Task: estimate the DFT (PBE) result for Cd2MgS2Se (P3m1).
Answer: isotropic shear modulus μ (Hill approximation) 17.06 GPa, E_Hill 46.01 GPa, elastic stiffness c11 78.74 GPa, elastic stiffness c12 38.99 GPa and elastic stiffness c13 33.98 GPa

Q: What does PET-OMat-S (machine-learned potential) give for Mg4CdCoO6 (No. 164)?
A: The isotropic shear modulus μ (Hill approximation) is 81.30 GPa, the E_Hill is 205.1 GPa, the elastic stiffness c11 is 266.0 GPa, the elastic stiffness c12 is 84.63 GPa, the elastic stiffness c13 is 74.40 GPa and the elastic stiffness c33 is 289.6 GPa.

Q: What does PET-OMat-S (machine-learned potential) give for Ta3As5 (No. 47)?
A: The isotropic shear modulus μ (Hill approximation) is 52.25 GPa, the E_Hill is 139.2 GPa, the polycrystalline Poisson's ratio ν (Hill average) is 0.332, the longitudinal wave speed c_L in a polycrystal is 4.333 km s⁻¹, the speed of sound (shear waves, polycrystal) is 2.173 km s⁻¹ and the θ_D from the mean sound velocity is 281.1 K.

Q: What does PET-OMAD-S (machine-learned potential) give for CaMgSi (No. 129) (with the lattice vectors of BaMgSi)?
A: The isotropic shear modulus μ (Hill approximation) is 20.66 GPa, the E_Hill is 45.65 GPa, the elastic stiffness c11 is 59.81 GPa, the elastic stiffness c12 is -2.95 GPa, the elastic stiffness c13 is 8.03 GPa and the elastic stiffness c33 is 31.12 GPa.

Q: What does PET-OMat-S (machine-learned potential) give for MgCdW2O8 (No. 3)?
A: The isotropic shear modulus μ (Hill approximation) is 52.61 GPa, the E_Hill is 138.3 GPa, the polycrystalline Poisson's ratio ν (Hill average) is 0.315, the longitudinal wave speed c_L in a polycrystal is 5.247 km s⁻¹, the speed of sound (shear waves, polycrystal) is 2.728 km s⁻¹ and the θ_D from the mean sound velocity is 392.9 K.

Task: estimate the PET-OMAD-S (machine-learned potential) result for InGaAsBi (Pmm2) (on the lattice of InGaAsSb).
Answer: isotropic shear modulus μ (Hill approximation) 17.85 GPa and E_Hill 48.47 GPa

Task: estimate the PET-OMat-S (machine-learned potential) result for TiNb2CN2 (P-6m2).
Answer: isotropic shear modulus μ (Hill approximation) 164.1 GPa, E_Hill 410.0 GPa, elastic stiffness c11 494.8 GPa, elastic stiffness c12 154.1 GPa, elastic stiffness c13 121.8 GPa and elastic stiffness c33 687.7 GPa

In experiments on ZnS (F-43m), the shear modulus is 33 GPa (cubic, 293 K, polycrystal average from single-crystal data), the Young's modulus is 74.5 GPa (Cleartran), the C11 is 108 GPa (cubic, single crystal, 298 K), the C12 is 64.4 GPa (zincblende, single crystal, 298 K) and the C44 is 46.1 GPa (cubic, 293 K).
Q: What does DFT (LDA) give for sphalerite (ZnS)?
A: The isotropic shear modulus μ (Hill approximation) is 36.93 GPa, the E_Hill is 96.85 GPa, the elastic stiffness c11 is 115.6 GPa, the elastic stiffness c12 is 70.58 GPa and the elastic stiffness c44 is 51.42 GPa.

Task: estimate the SevenNet-l3i5 (machine-learned potential) result for Rb2WCl6 (No. 225).
Answer: isotropic shear modulus μ (Hill approximation) 3.70 GPa, E_Hill 9.96 GPa, elastic stiffness c11 13.60 GPa, elastic stiffness c12 9.44 GPa, elastic stiffness c44 5.44 GPa and polycrystalline Poisson's ratio ν (Hill average) 0.347

Task: estimate the SevenNet-l3i5 (machine-learned potential) result for RuCo7 (P4/mmm).
Answer: isotropic shear modulus μ (Hill approximation) 81.73 GPa, E_Hill 209.5 GPa, elastic stiffness c11 207.9 GPa, elastic stiffness c12 121.2 GPa, elastic stiffness c13 142.6 GPa and elastic stiffness c33 213.8 GPa

Q: What does SevenNet-0 (machine-learned potential) give for Sb2Hf2O7 (No. 227)?
A: The isotropic shear modulus μ (Hill approximation) is 69.55 GPa, the E_Hill is 182.3 GPa, the elastic stiffness c11 is 268.1 GPa, the elastic stiffness c12 is 106.4 GPa, the elastic stiffness c44 is 62.90 GPa and the polycrystalline Poisson's ratio ν (Hill average) is 0.310.

Q: What does PET-OMat-S (machine-learned potential) give for LiPt6Pd (No. 123)?
A: The isotropic shear modulus μ (Hill approximation) is 76.61 GPa, the E_Hill is 204.0 GPa, the elastic stiffness c11 is 274.1 GPa, the elastic stiffness c12 is 174.2 GPa, the elastic stiffness c13 is 161.2 GPa and the elastic stiffness c33 is 274.4 GPa.

As measured, AlN (P63mc) has a shear modulus of 137 GPa (ceramic, 298 K), a Young's modulus of 310 GPa (ceramic, 99.8% purity), a Poisson's ratio of 0.25 (hexagonal, ceramic), a Vickers hardness of 12 GPa (wurtzite, ceramic, 298 K) and a longitudinal speed of sound of 10.4 km/s.
Q: What does PET-MAD-S 1.6 (machine-learned potential) give for wurtzite AlN?
A: The isotropic shear modulus μ (Hill approximation) is 126.5 GPa, the E_Hill is 311.4 GPa, the E − E_ZB is -12.19 meV per atom, the polycrystalline Poisson's ratio ν (Hill average) is 0.231, the empirical-model Hv is 19.10 GPa and the longitudinal wave speed c_L in a polycrystal is 10.51 km s⁻¹.

Q: What does PET-OMAD-S (machine-learned potential) give for Mg4SSeTe2 (No. 160)?
A: The isotropic shear modulus μ (Hill approximation) is 13.33 GPa, the E_Hill is 36.09 GPa, the elastic stiffness c11 is 62.25 GPa, the elastic stiffness c12 is 33.06 GPa, the elastic stiffness c13 is 27.05 GPa and the elastic stiffness c33 is 71.30 GPa.

Task: estimate the PET-MAD-S 1.6 (machine-learned potential) result for Cd2ZnTe3 (No. 119).
Answer: isotropic shear modulus μ (Hill approximation) 16.31 GPa, E_Hill 43.16 GPa, elastic stiffness c11 66.16 GPa, elastic stiffness c12 20.79 GPa, elastic stiffness c13 34.11 GPa and elastic stiffness c33 55.70 GPa

Task: estimate the PET-OMat-S (machine-learned potential) result for Ta2NbGe3 (P-3m1).
Answer: isotropic shear modulus μ (Hill approximation) 41.50 GPa, E_Hill 113.4 GPa, elastic stiffness c11 199.5 GPa, elastic stiffness c12 92.28 GPa, elastic stiffness c13 132.2 GPa and elastic stiffness c33 159.6 GPa

Task: estimate the DFT (LDA) result for Cd2AsI (R3m) (remark: doubtful).
Answer: isotropic shear modulus μ (Hill approximation) 7.55 GPa, E_Hill 20.99 GPa, elastic stiffness c11 65.11 GPa, elastic stiffness c12 46.83 GPa, elastic stiffness c13 11.57 GPa and elastic stiffness c33 39.85 GPa

Experimentally, SnO2 (P42/mnm) has a Young's modulus of 263 GPa (298 K) and a Poisson's ratio of 0.29 (single crystal, Voigt-Reuss-Hill average of ultrasonic elastic constants). Experimentally, SnO2 (rutile, P42/mnm) has a shear modulus of 101.67 GPa (298 K, Hill average from single-crystal constants, ultrasonic pulse).
Q: What does DFT (PBEsol) give for pyrite-type SnO2?
A: The isotropic shear modulus μ (Hill approximation) is 105.4 GPa, the E_Hill is 271.1 GPa, the elastic stiffness c11 is 343.9 GPa, the elastic stiffness c12 is 145.6 GPa, the elastic stiffness c44 is 109.7 GPa and the polycrystalline Poisson's ratio ν (Hill average) is 0.287.

Task: estimate the PET-OMAD-S (machine-learned potential) result for Hg2ZnS2Se (No. 119).
Answer: isotropic shear modulus μ (Hill approximation) 17.25 GPa, E_Hill 47.23 GPa, elastic stiffness c11 90.86 GPa, elastic stiffness c12 35.07 GPa, elastic stiffness c13 53.40 GPa and elastic stiffness c33 77.42 GPa

Task: estimate the SevenNet-0 (machine-learned potential) result for CuCo2O3 (No. 139) (remark: not the ground state; doubtful: it relaxed to a cell whose proportions differ from the given one's by over 8%).
Answer: isotropic shear modulus μ (Hill approximation) 30.53 GPa, E_Hill 86.37 GPa, elastic stiffness c11 293.8 GPa, elastic stiffness c12 181.1 GPa, elastic stiffness c13 137.3 GPa and elastic stiffness c33 155.5 GPa

Q: What does Stillinger-Weber (force field) give for HgCdS2 (P63mc)?
A: The isotropic shear modulus μ (Hill approximation) is 32.36 GPa, the E_Hill is 83.21 GPa, the elastic stiffness c11 is 110.0 GPa, the elastic stiffness c12 is 43.76 GPa, the elastic stiffness c13 is 39.90 GPa and the elastic stiffness c33 is 115.4 GPa.

When C (Fd-3m) is measured, the shear modulus is 535.1 GPa (single crystal, 0 K). When C (diamond, Fd-3m) is measured, the Young's modulus is 1000 GPa.
Task: estimate the DFT (PBEsol) result for 4H diamond (C).
Answer: isotropic shear modulus μ (Hill approximation) 530.1 GPa, E_Hill 1143 GPa, elastic stiffness c11 1197 GPa, elastic stiffness c12 109.5 GPa and elastic stiffness c13 42.81 GPa

Task: estimate the DFT (PBEsol) result for NbAs2 (No. 12) (starting from the C2/m structure).
Answer: isotropic shear modulus μ (Hill approximation) 98.67 GPa and E_Hill 239.6 GPa

Task: estimate the PET-MAD-S 1.6 (machine-learned potential) result for ZrTiTaN3 (No. 164) (ordered, space group P-3m1, 33% unlike pairs).
Answer: isotropic shear modulus μ (Hill approximation) 119.5 GPa, E_Hill 307.1 GPa, ω_max(Γ) of the simulation cell 540.6 cm⁻¹ and total-energy difference E − E(ordered P3m1) 1.139 meV per atom

Task: estimate the DFT (PBEsol) result for PTaO4 (No. 65) (remark: doubtful).
Answer: isotropic shear modulus μ (Hill approximation) 149.1 GPa, E_Hill 378.6 GPa, polycrystalline Poisson's ratio ν (Hill average) 0.269, longitudinal wave speed c_L in a polycrystal 7.663 km s⁻¹, speed of sound (shear waves, polycrystal) 4.305 km s⁻¹ and θ_D from the mean sound velocity 673.6 K

Task: estimate the SevenNet-l3i5 (machine-learned potential) result for Na2Mn2CS (No. 99) (remark: doubtful: it relaxed to a cell whose proportions differ from the given one's by over 8%).
Answer: isotropic shear modulus μ (Hill approximation) 14.09 GPa, E_Hill 35.64 GPa, elastic stiffness c11 110.0 GPa, elastic stiffness c12 49.59 GPa, elastic stiffness c13 1.83 GPa and elastic stiffness c33 14.33 GPa

Task: estimate the EAM (force field) result for CoPd2Ni (Cm).
Answer: isotropic shear modulus μ (Hill approximation) 51.71 GPa, E_Hill 141.1 GPa, polycrystalline Poisson's ratio ν (Hill average) 0.364, longitudinal wave speed c_L in a polycrystal 4.817 km s⁻¹, speed of sound (shear waves, polycrystal) 2.226 km s⁻¹ and θ_D from the mean sound velocity 316.3 K

Experimentally, Si (Fd-3m) has a shear modulus of 63.7 GPa (300 K), a Young's modulus of 160 GPa (diamond), a C11 of 166 GPa (single crystal, 300 K), a C12 of 64 GPa (cubic, single crystal, 298 K, adiabatic), a C44 of 79.2 GPa (cubic, single crystal, 298 K) and a Poisson's ratio of 0.223 (isotropic aggregate from single-crystal data).
Q: What does PET-OMat-S (machine-learned potential) give for diamond cubic Si?
A: The isotropic shear modulus μ (Hill approximation) is 59.82 GPa, the E_Hill is 145.8 GPa, the elastic stiffness c11 is 147.1 GPa, the elastic stiffness c12 is 55.93 GPa, the elastic stiffness c44 is 71.74 GPa and the polycrystalline Poisson's ratio ν (Hill average) is 0.218.

Task: estimate the PET-MAD-S 1.6 (machine-learned potential) result for Hf2Nb2C3N (No. 160).
Answer: isotropic shear modulus μ (Hill approximation) 162.2 GPa, E_Hill 399.8 GPa, elastic stiffness c11 463.7 GPa, elastic stiffness c12 125.4 GPa, elastic stiffness c13 159.0 GPa and elastic stiffness c33 427.6 GPa

Experimentally, GaN (hexagonal, P63mc) has a shear modulus of 121 GPa (Voigt average of measured single-crystal stiffnesses) and a Young's modulus of 305 GPa (Voigt average of measured single-crystal stiffnesses).
Task: estimate the DFT (PBEsol) result for NaCl-type GaN.
Answer: isotropic shear modulus μ (Hill approximation) 153.5 GPa, E_Hill 377.2 GPa, elastic stiffness c11 354.9 GPa, elastic stiffness c12 170.0 GPa and elastic stiffness c44 215.7 GPa

Task: estimate the DFT (PBEsol) result for SrHfSe3 (No. 221).
Answer: isotropic shear modulus μ (Hill approximation) 31.19 GPa, E_Hill 81.28 GPa, elastic stiffness c11 136.7 GPa, elastic stiffness c12 34.75 GPa and elastic stiffness c44 22.21 GPa

Task: estimate the PET-OMat-S (machine-learned potential) result for PdPt2Ni2 (Imm2).
Answer: isotropic shear modulus μ (Hill approximation) 60.51 GPa, E_Hill 165.3 GPa, polycrystalline Poisson's ratio ν (Hill average) 0.365, longitudinal wave speed c_L in a polycrystal 4.396 km s⁻¹, speed of sound (shear waves, polycrystal) 2.024 km s⁻¹ and θ_D from the mean sound velocity 283.0 K